Computed values

- MgCd2Hg2Te5 [Cm]: r²SCAN atomic volume 35.1 Å^3/atom
- Cs2Au2SeS5 [C2, no. 5]: HSE atomic volume 33.2 Å^3/atom
- TiPtNiCd [I-4m2, no. 119]: SevenNet-0 (machine-learned potential) (remark: doubtful: it relaxed to a cell whose proportions differ from the given one's by over 8%) E_form -0.46 eV/atom
- Co6PdNi [Pmm2, no. 25]: r²SCAN-L atomic volume 11.3 Å^3/atom
- CIN [Pmmn, no. 59], under an applied pressure of 1.5 GPa: TASK theoretical band gap Eg 4.74 eV
- C16H12Te2 [P21/c, no. 14]: mBEEF (remark: doubtful) conduction-band effective mass 8.53 m0
- Cs4MgAs2 [R-3m]: SevenNet-0 (machine-learned potential) elastic constant C44 4.31 GPa, polycrystalline Poisson's ratio ν (Hill average) 0.307, polycrystalline longitudinal sound velocity 1.994 km s⁻¹, isotropic aggregate VS 1.051 km s⁻¹, Debye temperature from elastic constants 94.86 K
- BaNaBiTe3 [P21/m, no. 11]: GGA-PBEsol E_form -0.87 eV/atom
- MgZnNa4Si2Se8 [Amm2, no. 38]: HSE longest Mg–X distance (X = first-shell neighbor) 2.597 Å
- C14H10N2 [P21/c, no. 14], under an applied pressure of 2 GPa: HSE06+D3(BJ) atomic volume 8.1 Å^3/atom; vs experiment: C14H10N2 (P21/c) at ambient pressure: volume 9.51 Å³/atom (296 K, diffraction)
- ScAgOSe [P4/nmm, no. 129]: r²SCAN elastic constant C44 6.42 GPa
- Mn2Cu2N [P4/mmm, no. 123]: MACE-MPA-0 (machine-learned potential) atomic volume 11.7 Å^3/atom
- LiZrPdIn [P-43m, no. 215]: mBEEF atomic volume 17.3 Å^3/atom
- Ti2MoPd [P4/mmm, no. 123]: HSE theoretical band gap Eg 0.00 eV
- Ge3C2 [I-4m2], at 4 GPa: GFN1-xTB (tight binding) average DOS within approximately ±0.2 eV of the Fermi level 0.306 states/eV per atom
- RhSn2 [Fm-3m, no. 225]: DFT-LDA (remark: without LO-TO splitting) ω_max(Γ) 168 cm^-1
- AgPS [Pnma, no. 62]: TM theoretical direct band gap 0.311 eV
- Y2PdMn3Ga4 [P-4m2, no. 115]: GGA-PBEsol net magnetization 0.94 μB per atom
- Si3Al2C2N3 [R3m], at 16 GPa: GGA-PBEsol a-axis lattice constant 2.839 Å, c lattice constant 34.85 Å, theoretical density 4.183 g/cm^3, average nearest-neighbor distance 1.939 Å, mean bond length between the Al site and its 6 nearest neighbours 2.044 Å
- YNi7Al4 [Pm, no. 6]: GGA-PBEsol E_form -0.47 eV/atom
- PtSeO4 [Cmcm, no. 63]: r²SCAN theoretical direct band gap 0.439 eV
- BeFeSi [I4mm, no. 107]: PBEsol+DMFT maximum dynamically screened moment of a d shell in the paramagnetic state 0.000 μ_B, max. instantaneous d moment 1.534 μ_B
- Ta3Nb4Ir6 [R-3m, no. 166]: r²SCAN atomic volume 16.5 Å^3/atom
- Na2ZnSnSSe3 [Cm, no. 8]: GGA-PBEsol Debye temperature from elastic constants 186.0 K
- Nb3PbO6 [P6322, no. 182]: r²SCAN theoretical density 6.687 g/cm^3, average nearest-neighbor distance 2.143 Å, a-axis lattice constant 5.099 Å, c lattice constant 12.84 Å, mean bond length between the Pb site and its 6 nearest neighbours 2.576 Å
- PbSnBi2 [I-42d]: r²SCAN theoretical density 7.069 g/cm^3, average nearest-neighbor distance 3.010 Å, a-axis lattice constant 7.250 Å, c lattice constant 13.30 Å, mean bond length between the Pb site and its 4 nearest neighbours 3.154 Å
- SrCaPd2Ga4Si2 [C2, no. 5]: HSEsol theoretical band gap Eg 0.00 eV
- Sr3NbN3 [Cmcm, no. 63], in the Ca3NbN3 lattice: GGA-PBEsol (remark: doubtful) directionally averaged hole effective mass (harmonic mean) 1.448 m0
- Nb5VCoCu [Pmm2, no. 25]: GGA-PBEsol atomic volume 15.4 Å^3/atom
- KLuS2 [R-3m, no. 166]: GGA-PBEsol Debye temperature from elastic constants 296.3 K
- Hf2IrSi2 [C2/m, no. 12], under an applied pressure of 8 GPa: GGA-PBEsol atomic volume 15.6 Å^3/atom
- CS2 [P42/mnm, no. 136]: r²SCAN+rVV10 (remark: doubtful) conduction-band effective mass 1.14 m0